{"formula": "Mg2RhCu3", "sg": "R-3m", "case": "(02-21) surface", "xc": "r2SCAN", "work function [eV]": 4.1}
{"formula": "blue gold (AuIn2)", "case": "(331) surface plane", "xc": "r2SCAN", "work function [eV]": 4.2}
{"formula": "C49 TiSi2(111) surface", "xc": "r2SCAN", "work function [eV]": 4.3, "experimental value": "TiSi2 (Fddd): work function 4 eV"}
{"formula": "beta-FeSi2(101) surface", "case": "no spin", "xc": "r2SCAN", "work function [eV]": 4.9, "experimental value": "FeSi2 (Cmce): work function 4.7 eV (film, ultraviolet photoelectron spectroscopy)"}
{"formula": "NbNi4As2(211) surface", "sg": "P4_2/mnm", "case": "no spin", "xc": "r2SCAN", "work function [eV]": 4.7}
{"formula": "TiZn2Sn(111) surface", "sg": "P4/mmm", "xc": "r2SCAN", "work function [eV]": 4.4}
{"formula": "hexagonal Ni2Si(10-13) surface", "case": "no spin", "xc": "r2SCAN", "work function [eV]": 4.8, "experimental value": "Ni2Si (Pnma): work function 4.94 eV"}
{"formula": "ThHg2Sn", "sg": "P4/mmm", "case": "(110) surface", "xc": "r2SCAN", "work function [eV]": 3.8}